DFT results

* Ga2Al4P3Sb3 (P-4m2): MACE-MPA-0 (machine-learned potential) cell volume per atom 24.8 Å³/atom
* NbPb₂N₃ (C2/c): PET-MAD-S 1.6 (machine-learned potential) B0 50 GPa
* C₆H₁₆O₄P₂ (P1̄), at 4 GPa: HSE06+D3 (remark: doubtful) hole effective mass (harmonic mean over directions) 1.279 m0
* Cu2SnO4 (C2/m), on the lattice of Cd2SnO4: PBEsol electronic density of states near the Fermi level (within about 0.2 eV) 0.984 states/eV per atom
* GaBPAs (R3m): PBEsol hole effective mass (harmonic mean over directions) 0.218 m0, GH 74.27 GPa, Young's modulus E in the Hill approximation 179.5 GPa, elastic stiffness constant C11 202.8 GPa, elastic stiffness constant C12 49.11 GPa
* ordered W₀.₂₅Mo₀.₇₅S₀.₅SeTe₀.₅ (P3m1): rev-vdW-DF2 lattice parameter a 3.324 Å, unit cell dimension c 26.24 Å, theoretical density 7.321 g/cm^3, mean nearest-neighbour (NN) spacing 2.561 Å
* orthorhombic CuSrO₂, -2.4% uniaxial strain along [001]: PBEsol+DMFT calculated E_gap 1.94 eV [experiment: unstrained CuSrO2 (Cmcm): band gap = 1.42 eV (single crystal, 300 K, polarized absorption)]
* Lu₂Ba₃O₆ (I4/mmm): r2SCAN hole effective mass (harmonic mean over directions) 1.522 m0, median photon energy of the optical transitions 8.694 eV